CdZn2Te3 [P3m1], neutral F interstitial, 24-atom cell, from the pure elements by SevenNet-0 (machine-learned potential) => formation energy -2.26 eV
MgZnO2 [R-3m], (11-20) surface, 4.5 Å film by GGA-PBEsol => EA 4.02 eV
WGe₂ (tungsten digermanide) [I4/mmm] by DFT-LDA => D(E) averaged from about 0.4 eV below to about 0.4 eV above EF 0.271 states/eV per atom
FePtNi₂ intermetallic [P6̄m2], (112̄0) surface, 7.9 Å slab by EAM (force field) => surface energy γ 2.23 J/m2
MoCo2B4 [Immm], (001) surface, 18.5 Å film by PW91 => D(E) averaged from about 0.2 eV below to about 0.2 eV above EF 0.347 states/eV per atom
Tl₃AsSe₃ (thallium arsenic selenide) [R3m] by PBE0 => calculated band gap Eg 1.85 eV [observed: band gap = 1.3 eV]
Si2CO2 [I-4m2], sheet, 2 layers by HSE06@PBE => EA 3.98 eV
ordered AlP₀.₂As₀.₆Sb₀.₂ [Imm2], (010) surface, 4.1 Å slab by HSE06 hybrid DFT => EA 3.44 eV
cadmium mercury sulfide Cd₂HgS₃ [P3m1] by PET-OMat-S (machine-learned potential) => formation energy from the elements -0.47 eV atom⁻¹
MgB2TiO6 [R-3], neutral Mg-on-Ti antisite, 40-atom cell, from the pure elements by SCAN (remark: doubtful: it includes the strain energy of another functional's geometry) => formation energy 6.22 eV
ordered Ge₀.₉₃₇₅Si₀.₀₆₂₅ [Pm], neutral antisite Si on the Ge sublattice (site 8 of 15), supercell size: 32 atoms by GGA-PBEsol => avg. 1NN radial relaxation around the defect (+ outward, − inward) -0.036 Å, displacement d_max of the most displaced host atom 0.044 Å
silver bismuth oxide AgBiO₂ [C2/m], (010) surface, 7.1 Å slab by DFT-LDA => EA 3.52 eV
CuAu-ordered Ga₀.₅In₀.₅P, Si replacing In, Si doping level: 12.5% by GGA-PBE => calculated largest Eg near the Fermi energy 1.071 eV, calculated energy gap between occupied and unoccupied states 0.000 eV [observed: undoped Ga0.5In0.5P (phase not stated): band gap = 1.8 eV]
B3 beryllium telluride, (110) surface, 9.9 Å slab by HSE06@PBE => calculated band gap Eg 2.21 eV [observed: bulk BeTe (F-43m): band gap = 2.8 eV (indirect)]
β-zirconium nitride chloride, freestanding sheet, thickness 1 layer by r2SCAN meta-GGA => conduction-band effective mass 0.54 mₑ
wurtzite InN [P63mc], (10-10) surface, 6.1 Å film by HSE06 hybrid DFT => EA 4.38 eV [observed: InN (P63mc): electron affinity = 5.8 eV (approximate)]
AgBiPCl [R3m] by rev-vdW-DF2 => calculated minimum direct energy gap 1.268 eV
ThCd3 [P63/mmc], (0001) surface, 7.3 Å film by r2SCAN+SOC => electron work function 3.65 eV
HfTiV2O8 [Pm] by PET-OMat-S (machine-learned potential) => S-wave velocity of the polycrystalline material 2.636 km/s, θD from the mean sound velocity 339.0 K
2H delafossite copper aluminum oxide, neutral antisite Al on the Cu sublattice, 32-atom supercell at -2.4% (0001) epitaxial strain by HSEsol (remark: doubtful: the step to a band edge, which was taken from another method's bands, may not hold here) => calculated energy gap between occupied and unoccupied states 0.074 eV
ordered Sn₀.₂Si₀.₁Ge₀.₇ [Cm] by GGA-PBEsol => formation energy from the elements 0.04 eV atom⁻¹
W₂Ag intermetallic [P3̄m1] by GGA-PBE => D(E) averaged from about 0.2 eV below to about 0.2 eV above EF 0.796 states/eV per atom, ⟨vF⟩ 4.178 10⁵ m/s
ZnAg₃ intermetallic [P6₃/mmc], (0001) surface, 11.6 Å slab by GGA-PBEsol => electron work function 4.73 eV
ordered Cd₀.₄Zn₀.₆S₀.₆Se₀.₄ [R3m], (112̄0) surface, 6.0 Å slab by revTPSS => IP 5.98 eV
BeGePAs [R3m], neutral As vacancy, 28-atom cell, from the pure elements by PET-OMat-S (machine-learned potential) => formation energy 1.36 eV
rutile-type silica, (100) surface, 6.3 Å slab by GGA-PBEsol => mean nearest-neighbor separation 1.737 Å, film thickness (nucleus to nucleus) 6.006 Å, minimum interatomic distance 1.701 Å
Pt3Au2Cu [C2/m], (100) surface, 8.5 Å film by GGA-PBEsol (remark: doubtful) => D(E) averaged from about 0.2 eV below to about 0.2 eV above EF 0.693 states/eV per atom
SnGe3Se4 [Pm] by rev-vdW-DF2 => unit cell dimension a 4.416 Å, lattice parameter b 3.963 Å, unit-cell edge length c 11.21 Å
KCl [Pm-3m] by GGA-PBE => static relative permittivity 9.6 [observed: KCl (Fm-3m): static permittivity = 4.49 (4.2 K)]
praseodymium tin germanide Pr₂SnGe₂ [P4/mbm] by MACE-MPA-0 (machine-learned potential) => elastic stiffness c11 55.79 GPa, elastic stiffness c12 85.70 GPa, elastic stiffness c13 41.53 GPa, elastic stiffness c33 120.3 GPa, elastic stiffness c44 44.29 GPa, largest normal-mode wavenumber at the simulation cell's Brillouin-zone center 189.1 cm^-1
lanthanum yttrium niobium oxide La₂YNbO₇ [Ama2] by SevenNet-0 (machine-learned potential) => largest normal-mode wavenumber at the simulation cell's Brillouin-zone center 779.4 cm^-1
fcc gold by GGA-PBE => V/N 17.9 A^3/atom [observed: volume = 16.88 Å³/atom (293 K, diffraction)]